HSE06 gives CdAg2GeS4 (space group I-4, #82) a calculated direct band gap of 1.97 eV and a calculated electronic band gap E_g with SOC included of 1.96 eV. When CdAg2GeS4 (orthorhombic) is measured, the band gap is 2.32 eV. When CdAg2GeS4 (Pna21) is measured, the band gap is 2.32 eV (UV/vis/NIR diffuse reflectance).

r²SCAN gives GaPd2Sb (space group P21/c, #14) an atomic volume of 17.9 Å³/atom.

DFT (r²SCAN) predicts that Cr2O2(TeO3) (space group P-1) (start: r²SCAN) has a band gap of the r2SCAN starting point for G0W0 of 1.42 eV.

r²SCAN+rVV10 gives Hf8Tl3Pb3B4Bi2 (space group Pmm2) (no spin) an atomic volume of 21.2 Å³/atom.

r²SCAN gives cubic Laves phase lanthanum dialuminide (space group Fd-3m, #227) a G of 48 GPa and an elastic modulus of 118 GPa.

r²SCAN gives LiSb3O8 (space group P21/c, #14) a density of 6.11 g/cc, an energy relative to the most stable decomposition products of -58 meV atom⁻¹ and an atomization energy per atom of 4.32 eV atom⁻¹.

an optimally tuned hybrid with spin-orbit coupling predicts that GaGeH3CO3 (space group R-3) has a calculated energy band gap of 6.95 eV.

r²SCAN+rVV10 predicts that ordered MoSe0.5S1.5 (space group P3m1, #156) has a formation energy from the elements of -0.93 eV atom⁻¹.

r²SCAN gives V12O19 (space group P-1, #2) a density of 4.86 g/cc, an energy relative to the most stable decomposition products of 73 meV atom⁻¹, an atomization energy per atom of 6.14 eV atom⁻¹ and an electronic DOS g(E_F) of 0.13 per eV per atom.

r²SCAN predicts that Na5WSbSe2S6 (space group P2) has an atomic volume of 26.0 Å³/atom.

HSE06 predicts that AlBiS3 (space group Ama2, #40) has a calculated direct band gap of 2.93 eV and a calculated electronic band gap E_g with SOC included of 2.03 eV.

r²SCAN gives Be5O4Te (space group C2221, #20) an atomic volume of 10.7 Å³/atom.

r²SCAN+U predicts that CuCo2O4H (space group Pmn21, #31) has a formation energy from the elements of -1.12 eV atom⁻¹.

r²SCAN+U predicts that CsRbV2F6 (space group P63/mmc) has a G of 16 GPa and an elastic modulus of 41 GPa.

r²SCAN gives the ordered Ta0.5Nb0.5(112) surface (space group P42/mmc, #131) a workfunction of 4.08 eV.

r²SCAN+rVV10 gives the Sn2Ru8Ta3Sc3(211) surface (space group Pm-3m, #221) a surface energy σ of 2.87 J/m².